DFT-HSE06 gives Sr3Zn2In4P6 (R-3m) a calculated Eg^dir of 1.22 eV. DFT-r2SCAN gives Ni3Si7P10 (Pmm2) a formation energy of -0.28 eV/atom. r²SCAN+rVV10 with independent particles and r²SCAN+rVV10's gap gives GeTeSe (I2_12_12_1) an independent-particle electronic dielectric constant of 9.60 and a polarization-dependent absorption edge shift of 0.12 eV. DFT-r2SCAN predicts that V5NiGe2 (I4/mcm) has a largest atomic magnetic moment of 1.04 μB, a μ0M of 0.00 T, an abs((N_↑ − N_↓)/(N_↑ + N_↓)) at EF of 0.0 % and an energy gain of the FM state over the most stable alternative spin configuration of -20 meV per magnetic atom. r²SCAN with independent particles and HSE06's gap, at 589 nm predicts that AgMoO2(AsO4) (Pbca) has a double refraction at 589 nm (if that is longer than the direct-gap wavelength) of 0.194 and a refractive index n at 589 nm (below the direct band gap) of 2.19. DD-RSH-CAM with spin-orbit coupling predicts that SrLa4Ti4O15 (P-3c1) has a calculated E_gap of 5.24 eV. As measured, it has a band gap of 3.82 eV (powder, diffuse reflectance onset). DFT-r2SCAN predicts that SrRu2Sb2 (I4/mmm) has a magnetic moment per atom of 0.00 μ_B/atom. a learned potential, which relaxed it where DFT didn't gives La2IrI2 (P6_3/mmc) a MLFF-relaxed volume of 34.20 Å³ per atom, a formation energy from geometry optimization with a machine learning interatomic potential alone of -1.118 eV/atom and a MLIP E_hull (MLIP-relaxed structure) of 186 meV atom⁻¹. DFT-r2SCAN predicts that ScGa3Al2 (P-3m1) has a hyperbolic window width ΔE of 0.00 eV, a chroma √(a*² + b*²) of 0.00, a L* value of 90, an a* value of 0.00, a CIE b* of 0.00 and a lowest plasma energy Ep over electric-field directions of 3.66 eV. DFT-r2SCAN gives Ba2TaNbO6 (Fm-3m) a formation energy of -3.14 eV/atom. DFT-r2SCAN predicts that Co2VSi (Fm-3m) has a cell volume per atom of 11.2 Å³ per atom. r²SCAN+rVV10 predicts that CsCd4Sb2I3 (P-4m2) has a magnetic moment per atom of 0.00 μ_B/atom.